First-principles data

MACE-MPA-0 (machine-learned potential) run on S4SnZr [Imma, orthorhombic] (remark: without LO-TO splitting) finished: highest-frequency Γ mode without LO–TO splitting = 314 1/cm
GGA-PBE run on Hf2LaNaO6 [Amm2, orthorhombic], relaxed from orthorhombic Amm2 finished: formation energy = -3.28 eV/atom
GGA-PBE run on ordered H2Mg0.5Cd0.5O2, 2D form, under an in-plane biaxial strain of +4% (remark: doubtful) finished: reciprocal of the direction-averaged inverse hole effective mass = 1.461 m₀
GGA-PBE run on Er2LuMn2Si3 [Cmcm, orthorhombic] finished: mean atomic volume = 18.5 Å³/atom
vdW-DF-cx run on HfTiSi2C4 [P3m1] finished: mean atomic volume = 12.3 Å³/atom
MEAM (force field) run on SiC [R-3m], -0.8% uniaxial strain along [11-20] (remark: without LO-TO splitting) finished: highest-frequency Γ mode without LO–TO splitting = 1534 1/cm [lab value: unstrained SiC (3-layer polytype, F-43m): highest zone-centre phonon = 795 cm⁻¹ (Raman)]
PET-MAD-S 1.6 (machine-learned potential) run on Al3Ga2InP6 [P31m, trigonal] finished: mean atomic volume = 21.2 Å³/atom
GGA-PBEsol run on HfSSe, 2D form finished: computed min. direct gap = 0.715 eV
SevenNet-0 (machine-learned potential) run on KLaO6Zr2 [Amm2, orthorhombic] (remark: without LO-TO splitting) finished: highest-frequency Γ mode without LO–TO splitting = 732 1/cm
LDA run on SnTe4Zr, 2D form, +0.8% uniaxial strain along the shortest lattice vector finished: in-plane transverse strain = -0.218 %
PET-MAD-S 1.6 (machine-learned potential) run on Ba2HfZrS6 [P-3m1] (remark: without LO-TO splitting) finished: highest-frequency Γ mode without LO–TO splitting = 359 1/cm
GGA-PBE run on CuMgO6Zn4 [P3m1, trigonal], (0001) in-plane biaxial strain of +3% finished: magnetization M = 0.05 μB/atom
PET-OMat-S (machine-learned potential) run on CoHf2Ni2Si4 [Imm2, orthorhombic], at 12 GPa finished: mean atomic volume = 13.7 Å³/atom
GGA-PBE run on V4AlC3 MAX phase [P63/mmc], +1.5% biaxial strain in the (0001) plane finished: mean atomic volume = 10.8 Å³/atom
GGA-PBE run on CrMn2ScN [P4/mmm] finished: computed bandgap energy = 0.00 eV
GGA-PBE run on mohite (dicopper tin trisulfide), (001) in-plane biaxial strain of -3% finished: E_strain = 15.52 meV atom⁻¹, ⟨σ∥⟩ (tension positive) = -3.958 GPa
GGA-PBE run on Hf2N5Nb2Ru [R3m, rhombohedral] finished: computed bandgap energy = 0.00 eV
GGA-PBE run on cesium lead iodide dibromide [P4/mmm, tetragonal] finished: computed bandgap energy = 1.12 eV
LDA run on Mo2TiNbN4 [Pmmm], on the lattice of Hf2TiNbN4 finished: density of states within about 0.2 eV of the Fermi energy = 0.668 states/eV per atom
PBE+D3 run on O4Pb3Zn [P4mm, tetragonal] (remark: doubtful) finished: effective mass of electrons = 0.47 m₀
GGA-PBEsol run on CdPb3Se3Te [Cm, monoclinic] (remark: doubtful) finished: lowest Γ-point phonon frequency excluding acoustic modes (imaginary reported as negative) = 22.56 1/cm
LDA run on Ba2MnMoSe6 [I4/m, tetragonal] (remark: not the ground state; doubtful) finished: magnetization M = 0.28 μB/atom
GGA-PBE run on Al3GaP4 [P-43m], +0.8% biaxial strain in the (111) plane finished: unit cell dimension a = 5.528 angstrom, density = 2.699 g cm⁻³, average distance from each atom to its closest neighbor = 2.385 angstrom, shortest P–neighbor distance in the first coordination shell = 2.383 angstrom, longest P bond length in the first coordination shell = 2.404 angstrom, lattice strain Δd/d0 of the (111) planes = -0.353 %
GGA-PBE run on rock-salt vanadium(IV) carbide finished: second-order elastic constant C44 = 182.8 GPa, isotropic Poisson ratio (VRH) = 0.222, polycrystalline P-wave velocity = 10.03 km/s, transverse sound velocity vt of the polycrystalline aggregate = 5.999 km/s, elastic Debye temperature θD = 948.3 K [lab value: Poisson's ratio = 0.22 (298 K)]
PBE+D3(BJ) run on ordered MoS1.5Se0.25Te0.25 [Pm, monoclinic] finished: mean atomic volume = 18.4 Å³/atom
GGA-PBEsol run on Ag3Ba2LaO6 [P4/mmm, tetragonal], (110) in-plane biaxial strain of +1.5% (remark: doubtful) finished: density of states within about 0.4 eV of the Fermi energy = 0.136 states/eV per atom
PBE0@PBE run on GeRb2Se3 [C2/m, monoclinic], (001)-plane biaxial strain: +3%, cell clamped out of plane finished: computed min. direct gap = 3.303 eV
r²SCAN run on rock-salt lithium chloride, (001) in-plane biaxial strain of +2% (remark: doubtful) finished: mean atomic volume = 16.8 Å³/atom [lab value: unstrained LiCl (Fm-3m): volume = 17.00 Å³/atom (diffraction)]
non-SCC DFTB (tight binding) run on SiO2 [P6322], at 2 GPa (remark: without LO-TO splitting) finished: highest-frequency Γ mode without LO–TO splitting = 1262 1/cm [lab value: SiO2 (rutile (stishovite), P42/mnm) at ambient pressure: highest zone-centre phonon = 967 cm⁻¹ (Raman scattering)]
GGA-PBEsol run on IrNiGeSi [Pmn21], +3% shear strain between [010] and [001] finished: density of states within about 0.2 eV of the Fermi energy = 0.191 states/eV per atom, E_strain = 5.241 meV atom⁻¹, shear stress = 4.037 GPa
PW91 run on InPdSi [I4mm, tetragonal] finished: formation energy = -0.10 eV/atom
PBE+D3(BJ) run on NbW3S8 [P-6m2], -3% biaxial strain in the (0001) plane finished: density of states within about 0.4 eV of the Fermi energy = 0.197 states/eV per atom, E_strain = 30.61 meV atom⁻¹, ⟨σ∥⟩ (tension positive) = -9.589 GPa